First-principles data

K2AgP in No. 63
functional: r2SCAN meta-GGA
crystallographic density Dx: 3.206 g/cm3
avg. NN distance rNN: 2.894 Å
cell parameter a: 9.823 Å
cell parameter along the b axis: 7.712 Å
c-axis length: 5.936 Å
mean interatomic distance between phosphorus and its 2 nearest neighbouring atoms: 2.443 Å
lab value: a = 9.813, b = 7.694, c = 5.964 Å (diffraction, on the paper's own axes)